Simulation summary

Compound; Space group; System; experiment; Functional; Remark; Result
Hf2TaGeO8; Pmm2; -; -; SevenNet-l3i5 (machine-learned potential); -; volume 11.3 Å³ per atom
SnPbS2; P4mm; -; -; rSCAN; doubtful: it includes the strain energy of another functional's geometry; energy of formation -0.44 eV per atom
Fe2CoNi; Pmm2; -; -; EAM (force field); doubtful: it relaxed to a cell whose proportions differ from the given one's by over 8%; bulk modulus 158 GPa
Ni3Sn2Sb2; Cm; (001) plane strained biaxially by -1.6%; -; DFT (PBEsol); -; "longest distance from Ni to its first shell of neighbours 2.818 Å; strain normal to the (001) plane 1.633 %"
LaFe3B4O12; R32; -; -; PBEsol+U; not the ground state; theoretical band gap 2.03 eV
Cd3SeTe2; P3m1; +1% uniaxial strain along [1-100]; -; TPSS; -; mean electron mass 0.06 electron masses
HfO2; P42/nmc; +2% biaxial strain in the (001) plane; unstrained HfO2 (tetragonal, P42/nmc): density = 10.01 g/cm³ (high-temperature phase); DFT (PBE); -; "lattice constant a 3.675 Å; lattice constant c 5.204 Å; density 9.948 g/cm³; mean distance to the nearest neighbour 2.094 Å; shortest distance from O to its first shell of neighbours 2.094 Å; longest distance from O to its first shell of neighbours 2.094 Å"
CSi13; R3; -; -; DFT-LDA; -; volume 17.8 Å³ per atom
1T-hafnium disulfide; P-3m1; under uniaxial strain of +1% in the [11-20] direction; unstrained HfS2 (1T, P-3m1): highest zone-centre phonon = 340.2 cm⁻¹ (300 K, Raman scattering); PBE+D3(BJ); without LO-TO splitting; top optical phonon 331 cm⁻¹
Ruddlesden-Popper strontium orthostannate; I4/mmm; -; Sr2SnO4 (Cmce): optical gap = 4.6 eV (roughly, at an unstated temperature, by optical absorption); PBEsol+SOC; -; theoretical band gap 2.50 eV
ThCoZn4; Cmcm; -; -; PET-OMat-S (machine-learned potential); -; volume 17.7 Å³ per atom
NiCuSn3; P3m1; -; -; BLYP; -; energy of formation 0.23 eV per atom
actinium nitride; P6_3mc; (0001) plane strained biaxially by +1.5%; -; DFT-LDA; -; density of states within about 0.2 eV of the Fermi level 0.068 states/eV per atom
SnWS5; C2; shear strain of +1.5% between the [010] and [100] directions; -; DFT (PBE); doubtful: the cells may differ in a second way, such as a distortion that only some of them made, so their differences needn't come from the stated change; hole mass (harmonic mean over directions) 0.950 m_e
hafnium titanate; I-4m2; under uniaxial strain of +1% in the [001] direction; HfTiO4 (orthorhombic, Pbcn): optical gap = 3.42 eV (nanostructure, nanocrystalline sputtered film, allowed indirect transition, optical transmission); hybrid DFT (HSE06); -; theoretical band gap 3.78 eV
BaYCr3O7; Cmm2; -; -; PBE+U; -; "lattice constant a 10.92 Å; lattice constant b 11.52 Å; lattice constant c 5.618 Å"